First-principles data

Compound & Space group & Case & expt. & Method & Remark & Result \\
\hline
CdP2 & Pna21 & +2.4% biaxial strain in the (001) plane & unstrained CdP2 (P43212): highest zone-centre phonon = 465.7 cm⁻¹ (single crystal, infrared reflectance) & PET-OMat-S (machine-learned potential) & without LO-TO splitting & highest phonon wavenumber at q = 0 (without LO–TO splitting) 437 cm^-1 \\
SrZrF6 & Fm-3m & - & - & SG4 & - & volume 21.8 Å³/atom \\